At the r2SCAN meta-GGA level, La4Pt6O19 in I23 shows a decomposition energy per O2 released of 1.58 eV per molecule and a relative mass loss Δm/m_0 for the first O2 release step of 2.9 %.
According to HSE06 hybrid DFT, Rb2Cu2ThS4 in #12 has an average volume per atom of 25 A^3/atom.
At the r2SCAN+rVV10 level, the (001) surface of AgSbTe2 in P4/mmm shows an E_surf of 0.3 J m-2.
According to a search for surface states (r2SCAN+rVV10), TeSe3O in P1 (remark: a learned potential puts a cut that couldn't be used 0.14 J/m² lower) has a computed in-gap extent of unoccupied surface states below the bulk CBM of 0.22 eV, a computed extent of occupied surface states into the band gap of 0.36 eV and a computed combined extension of occupied and unoccupied surface states into the gap of 0.58 eV.
According to r2SCAN meta-GGA, the (112) V9Mn8Fe2 surface in #139 has an E_surf of 2.4 J m-2.
According to r2SCAN meta-GGA, Li2Pt3P in #212 has a D_calc of 11.60 g/cc, an energy above the convex hull of competing phases of -85 meV atom⁻¹, a cohesive energy of the solid of 4.68 eV per atom and an electronic DOS g(E_F) of 0.22 per eV per atom.
At the r2SCAN+rVV10 level, RbClO4 in #164 shows an E_form of -0.7 eV per atom. When RbClO4 (Pnma) is measured, the formation enthalpy is -437.2 kJ/mol (298.15 K, evaluated thermochemical table).
At the r2SCAN+U+rVV10 level, (H3O)PbFe5(HSO4)6(SO4)6 in P1 shows an E_form of -1.5 eV per atom.